First-principles data

TiGe2N4 in R-3, no. 148 by r²SCAN with independent particles and HSE06's gap, at 589 nm -> birefringence at 589 nm (if below the direct band gap) 0.019, n at 589 nm (for ħω < direct Eg) 2.37
ScCl2 in R3m by PBEsol -> volumetric mass density 2.76 g/cm^3, N(EF) 0.24 per eV per atom
Pb2CrS2Br2 in I4/mmm, no. 139 by r²SCAN+rVV10 -> calculated VBM–CBM gap 0.49 eV
SrCa2(O2)3 in I4/mmm by r²SCAN, of the electrons alone, at long wavelengths -> refractive index (RI) 1.782, refractive index anisotropy (Δn) 0.066
RaAg2 in I4_1/amd, no. 141 by PBEsol -> logarithmically averaged phonon energy ħω_log 6.7 meV, product λ⟨ω²⟩ of EPC constant and mean square phonon frequency 17 meV²
GeNbS4 in P-3m1, no. 164 by r²SCAN -> bandwidth of hyperbolic dispersion 0.55 eV, C* value in CIELAB colour space 1, L* 54, colour coordinate a* 1, b* color value (+ yellow, − blue) -1, minimum principal-axis plasma energy ħω_p,min 0.23 eV
GdCo4B4 in P42/n by r²SCAN -> formation energy -0.42 eV per atom
Cs2K4HgS3 in R3m, gap: HSE06, wavelength: 589, thickness: 500 by r²SCAN+rVV10 with independent particles and HSE06's gap -> independent-particle electronic dielectric constant 3.72
Li3TlF6 in R3 by r²SCAN, of the electrons alone, at long wavelengths -> refractive index (RI) 1.547, refractive index anisotropy (Δn) 0.020
CaN8 in Im-3m, no. 229 by r²SCAN -> volumetric mass density 1.47 g/cm^3, energy above the convex hull of competing phases 39 meV per atom, cohesive energy (E_coh) 4.68 eV per atom, N(EF) 0.43 per eV per atom
NaSn2As2 in P6_3/mmc, no. 194 by r²SCAN+rVV10 -> volume per atom 25.8 A^3/atom [experimental value: NaSn2As2 (R-3m): volume 25.55 Å³/atom (diffraction)]
AgGeBSe4 in I-4, no. 82 by r²SCAN+rVV10 -> calculated lowest direct bandgap 1.91 eV
CsLiHf2S5 in C2/m, no. 12 by HSE06 -> calculated lowest direct bandgap 2.64 eV
Li6Au3In2Sb in I-4m2, no. 119 by r²SCAN, for the best-conducting or the mean polarisation (remark: above a zero of ε1 at 2.31 eV that is too damped to count) -> lowest plasmon energy for the electric field along the most conductive direction or averaged over directions 11.08 eV
B2 LiAl by PBEsol -> magnetization M 0.00 μB per atom
PbUO4 in R-3m, no. 166 by r²SCAN -> volume per atom 14.1 A^3/atom
PbICl in Pnma by r²SCAN+rVV10 -> formation energy -1.10 eV per atom
Zr2Ta5In in P4/mmm, no. 123 by r²SCAN -> volume per atom 19.7 A^3/atom
NbW2Al in P42/mmc by PBEsol -> volume per atom 15.7 A^3/atom
CsAu3Te2 in P-3m1, no. 164 by r²SCAN, of the electrons alone, at long wavelengths -> refractive index (RI) 2.423, refractive index anisotropy (Δn) 0.161
ilmenite-type TiSnO3 in R-3 by optB86b-vdW -> volumetric mass density 4.62 g/cm^3, energy above the convex hull of competing phases 7 meV per atom
gamma-SnF2 in P41212 by r²SCAN -> volume per atom 18.3 A^3/atom [experimental value: SnF2 (P212121): volume 18.11 Å³/atom (diffraction)]
PaRu2Ga in Fm-3m, no. 225 by r²SCAN -> formation energy -0.53 eV per atom
PbSb2O6-type SrSb2O6 in P-31m, no. 162 by HSE06 -> calculated lowest direct bandgap 5.14 eV, volumetric mass density 5.43 g/cm^3